{"compound": "barium aluminum selenide (BaAl₄Se₇)", "space_group": "Pc, monoclinic", "method": "PBE+D3", "volume per atom [Å3/atom]": 25.8, "lab value": "volume 25.32 Å³/atom (93 K, diffraction)"}